Computed values

| Crystal | Space group | Case | Theory | Remark | Result | lab value |
|---|---|---|---|---|---|---|
| HfNbCN | P4/mmm | - | PBEsol | without LO-TO splitting | highest optical phonon frequency at Γ 598 cm-1 | - |
| Pb₂F₂ClBr | P4mm | +3% uniaxial strain along [100], other dimensions held | PET-MAD-S 1.6 (machine-learned potential) | - | E_strain 4.716 meV/atom; uniaxial stress (tension positive) 2.250 GPa | - |
| BiSnSbSe₄ | - | atomically thin sheet | HSE06@PBE | - | theoretical band-gap energy 0.72 eV | - |
| Al₂GaBAs₄ | P3m1 | - | PBE | - | formation energy per atom -0.17 eV atom⁻¹ | - |
| NbFeSe₄ | P-6m2 | +2.4% biaxial strain in the (0001) plane | rev-vdW-DF2 | - | magnetization M 0.26 μB per atom | - |
| Ni₂IrFe | Pmm2 | at 12 GPa | PBE | - | V/N 11.6 A^3/atom | - |
| rhombohedral MoS₂ | - | +1.5% biaxial strain in the (0001) plane | SevenNet-l3i5+D3(BJ) (machine-learned potential) | - | lowest zone-center optical phonon frequency (negative if imaginary) 247.4 cm-1 | - |
| ordered Mo₀.₅W₀.₅S₂ | P-6m2 | - | HSE06 | - | theoretical band-gap energy 1.34 eV | Mo0.5W0.5S2 (alloy, P63/mmc): band gap = 1.4 eV (photoluminescence at ambient conditions) |
| B2 AlNi | - | +1.5% biaxial strain in the (001) plane | EAM (force field) | - | lowest zone-center optical phonon frequency (negative if imaginary) 315.7 cm-1 | - |
| Sn₂ZrHfS₈ | Pm | +1% biaxial strain in the (001) plane | PBE+D3(BJ) | - | V/N 22.6 A^3/atom | - |
| Cs₆OCl₄ | R-3c | +2% uniaxial strain along [0001] | MACE-MPA-0 (machine-learned potential) | - | V/N 41.2 A^3/atom | unstrained Cs6OCl4 (R-3c): volume = 38.18 Å³/atom (diffraction) |
| Ni₄Pt₄Ge₃Si₅ | Pm | +1.2% uniaxial strain along [010] | PBEsol | - | longest Ni bond length in the first coordination shell 2.878 Å; mean transverse strain ε_trans -0.463 % | - |
| WPdSr₂O₆ | Fm-3m | - | PBEsol | - | electronic DOS in a window of about ±0.2 eV centered on the Fermi energy 0.296 states/eV per atom | - |
| rock-salt YSe | Fm-3m | - | LDA | - | electronic DOS in a window of about ±0.2 eV centered on the Fermi energy 0.475 states/eV per atom; mean magnitude of the group velocity on the Fermi surface 8.729 10⁵ m/s | - |
| fcc Cu | - | - | EAM (force field) | - | compression modulus 139 GPa | bulk modulus = 140 GPa (293 K, soft) |
| Co2PdPtNi2 | P3m1 | - | SevenNet-0 (machine-learned potential) | - | V/N 12.7 A^3/atom | - |
| PX-phase TiPbO₃ | - | -2% uniaxial strain along [001] | r2SCAN | - | theoretical lowest direct band-gap energy E_dir 2.885 eV | - |
| AlB₅N₄P₂ | Cm | - | rev-vdW-DF2 | - | lattice parameter along the a axis 14.43 Å; b lattice parameter 2.806 Å; c-axis lattice parameter 9.279 Å; density ρ 2.180 g/cm3; mean nearest-neighbour distance 1.574 Å; conventional unit-cell parameter β 126.2 deg | - |
| Al₈EuBa | Cmmm | - | PBE | - | magnetization M 0.69 μB per atom | - |
| NbNO | I41md | -1.5% biaxial strain in the (001) plane | AM05 | - | V/N 13.0 A^3/atom | unstrained NbNO (P21/c): volume = 10.65 Å³/atom (diffraction) |
| Sn₂HfSiO₈ | Pmmm | +2% biaxial strain in the (001) plane, other dimensions held | rSCAN | - | direction-averaged hole mass mh (harmonic mean) 2.064 m₀ | - |
| Al₂LuLaO₆ | Pm | - | SevenNet-0+D3(BJ) (machine-learned potential) | without LO-TO splitting | highest optical phonon frequency at Γ 860 cm-1 | - |
| Pt₅SSe₅Te₄ | P3m1 | - | r2SCAN+rVV10 | doubtful: it includes the strain energy of another functional's geometry | formation energy per atom -0.40 eV atom⁻¹ | - |
| AlAgAs₂P₂ | C2 | at 1 GPa | HSE06@PBE | - | theoretical band-gap energy 1.63 eV | - |
| AuCu3Sn4 | P2/m | - | PW91 | - | V/N 20.7 A^3/atom | - |
| Mn3WP2As2 | Pm | +3.6% biaxial strain in the (001) plane | LDA | - | magnetization M 0.69 μB per atom | - |
| Co4HfNbSi4 | Cmmm | - | PET-OMat-S (machine-learned potential) | - | compression modulus 192 GPa | - |
| NbMoO4 | C2/m | - | PBEsol | - | formation energy per atom -2.26 eV atom⁻¹ | - |
| tetragonal BaO2 | I4/mmm | +1.8% shear strain between [001] and [100] | LAK | - | theoretical lowest direct band-gap energy E_dir 2.823 eV | - |
| InZnLa₆C₂ | P4/mmm | - | SevenNet-0 (machine-learned potential) | without LO-TO splitting | highest optical phonon frequency at Γ 362 cm-1 | - |
| AgC₆ | P6/mmm | - | PBEsol | - | V/N 13.5 A^3/atom | - |
| rock-salt KBr | Fm-3m | at 1 GPa | r2SCAN | - | average electron effective mass 0.38 m₀ | KBr (rock salt, Fm-3m) at ambient pressure: electron mass = 0.71 m_e (polaron mass) |